Calculated properties

## GaAl2As3 (I-4m2), +2% biaxial strain in the (001) plane
PBEsol results
computed bandgap: 0.8 eV

## LaYTi₂O₆ (P4/mmm)
RPBE results
computed bandgap: 0.0 eV

## TiSi2O6 (C222)
PBEsol results
computed bandgap: 4.2 eV

## HfCoSi (F-43m), -0.75% biaxial strain in the (110) plane
LDA results
computed bandgap: 0.0 eV

## tantalum arsenide (P6₃/mmc)
WC results
computed bandgap: 0.0 eV

## 2H-WSSe (P6₃mc)
HSE06@PBE results
computed bandgap: 1.2 eV
measured: WSSe (P3m1): optical gap 1.84 eV (film, 1 layer, photoluminescence band centre)

## In₅GaN₆ (P31m), +2% strain applied along the [1-100] axis
TASK results
computed bandgap: 0.8 eV

## rutile-type vanadium(II) fluoride, biaxially strained by +1% in the (001) plane, cell otherwise fixed
r2SCAN0 results
computed bandgap: 4.3 eV

## Hg₂SSe (P3m1), -1% strain applied along the [0001] axis
vdW-DF results
computed bandgap: 0.0 eV

## InGa₂Al₃As₆ (Cm), ε_biax = -1.5% in the (001) plane
HSE06@PBE results
computed bandgap: 1.4 eV

## InGa3Al2N6 (P-4m2), +1.5% biaxial strain in the (001) plane
HSE06@PBE results
computed bandgap: 2.5 eV

## Mn₂Pt₂GaBi (R3m), FM state
SCAN results
computed bandgap: 0.0 eV